Calculated properties

* Bi₂CdS₄ (C2/m, No. 12): r2SCAN0 V/N 25 Å^3/atom
* γ-Ni₃₁Si₁₂: PBE0 aggregate shear modulus 63.3 GPa, effective isotropic Young modulus Y 173 GPa, isotropic Poisson's ratio 0.368, elastic stiffness coefficient c11 316 GPa, elastic stiffness coefficient c12 183 GPa, elastic stiffness coefficient c13 170 GPa; vs measured: Ni31Si12 (P321): Young's modulus 177 GPa (average in polycrystalline thin film)
* LiGaO2 (Pna21): r2SCAN0 computed direct band gap 6.32 eV; vs measured: optical gap 5.6 eV (at an unstated temperature, on a sample made by ion exchange)
* rock-salt YSb (Fm-3m): revPBE E_form -1.2 eV/atom; vs measured: formation enthalpy -53 kcal/mol, or -1.15 eV/atom (NaCl type)
* K₃Ta₂AsS₁₁ (Cc, No. 9): HSE06 V/N 26 Å^3/atom; vs measured: volume 24.22 Å³/atom (100 K, diffraction)
* Pb₄Ga₄GeS₁₂ (P4̄2₁c, No. 114), structure relaxed at the r²SCAN level: CAM-B3LYP computed direct band gap 5.91 eV; vs measured: band gap 2.35 eV (optical spectrum)
* BaIn₂O₄ (P2₁/c, No. 14): r2SCAN+rVV10 E_form -2.2 eV/atom
* Hg₂SO₄ (P2/c, No. 13): r²SCAN V/N 17 Å^3/atom; vs measured: volume 16.59 Å³/atom (295 K, diffraction)
* alpha-CdSO₄: HSE06+D3 computed energy gap 5.4 eV
* K₂SO₄ (Pnma, No. 62): RPBE E_form -1.7 eV/atom; vs measured: formation enthalpy -1437.8 kJ/mol (arcanite, 298 K)
* YGG (Y₃Ga₅O₁₂): r2SCAN+D3 longitudinal sound velocity 7.18 km/s, transverse acoustic velocity 3.95 km/s, Debye temp. 581 K; vs measured: Debye temperature 585 K (garnet, from elastic constants)
* SrMn₂As₂ (P3̄m1, No. 164): LDA E_form -0.4 eV/atom
* Ag₂MoI₄O₁₄ (C2/c, No. 15): rVV10 unit cell dimension a 12.487 Å, unit-cell parameter b 5.751 Å, c lattice constant 17.608 Å, β 98.67 degrees
* Co₂Si (Pnma, No. 62): HSE06 V/N 11 Å^3/atom; vs measured: volume 10.89 Å³/atom (diffraction)
* hexagonal VB₂: r²SCAN bulk elastic modulus 296 GPa; vs measured: bulk modulus 286 GPa
* rhombohedral LaAlO3 (R-3c): rVV10 E_form -3.5 eV/atom; vs measured: formation enthalpy -3588 kJ/mol for La2Al2O6, or -3.7185 eV/atom (298 K)
* Ti₂Ag (I4/mmm, No. 139): LDA E_form -0.1 eV/atom; vs measured: formation enthalpy -6.901 kJ/mol, or -0.02384 eV/atom (powder, direct synthesis calorimetry)
* V₂GeC (P6₃/mmc, No. 194): HSE06+D3 bulk elastic modulus 241 GPa; vs measured: bulk modulus 165 GPa (MAX phase)
* NiAs-type PtPb: PBE V/N 23 Å^3/atom; vs measured: volume 21.49 Å³/atom (diffraction)
* cubic Mg₂Sn: PBEsol V/N 26 Å^3/atom; vs measured: volume 25.73 Å³/atom (diffraction)
* TlCl (Pm-3m): PET-OMat (a learned potential that was trained on PBE), at its own relaxed structure and not DFT's V/N 30 Å^3/atom; vs measured: volume 29.68 Å³/atom (diffraction)
* Ca₁₂Al₁₄O₃₃ (I4̄, No. 82): HSEsol highest Γ phonon frequency (with NAC) 948 cm-1
* beta-Mo₂N: LDA net spin moment 0.0 μB per atom
* Ca₃Al₂Si₃O₁₂ (Ia3̄d, No. 230): revPBE+D3 bulk elastic modulus 159 GPa; vs measured: bulk modulus 166.6 GPa (grossular garnet, 300 K, isothermal)